Simulation summary

[PBEsol] bismuth sulfide Bi2S3 (P31c, No. 159), under biaxial strain of -1.6% in the (0001) plane: hole eff. mass (directional harmonic avg.) = 0.449 m_e, E_strain = 3.005 meV/atom, mean in-plane normal stress in the tension-positive convention = -1.223 GPa
[GFN1-xTB (tight binding)] gallium bismuth selenide GaBi4Se7 (P-3m1, No. 164): polycrystalline shear modulus in the Voigt-Reuss-Hill approximation = 15.01 GPa, Hill-averaged Young's modulus = 40.79 GPa, C11 = 79.51 GPa, C12 = 35.18 GPa, C13 = 38.72 GPa, C33 = 55.32 GPa
[MACE-MPA-0 (machine-learned potential)] barium strontium gallium oxide Ba2SrGaO (P4/mmm, No. 123): minimum optical phonon frequency ω_min at the Γ point (imaginary modes negative) = 38.19 cm-1
[PET-OMat-S (machine-learned potential)] Pd2PtAl2 intermetallic (C2, No. 5): formation energy from the elements = -0.7 eV per atom
[PBEsol] Al3NiPdPtZr3 (P-62c, No. 190): cell volume per atom = 17 Å³ per atom
[r²SCAN] Sc3RuIr2Ga3 intermetallic (P-62m, No. 189): cell volume per atom = 17 Å³ per atom
[r2SCAN-L] lutetium platinum germanide LuPt3Ge (P4mm, No. 99): N(E) within ~0.2 eV of EF = 0.362 states/eV per atom
[HSE06] tin oxide SnO (I4/m, No. 87): computed electronic band gap = 1.5 eV [observed: SnO (P4/nmm): band gap = 0.7 eV]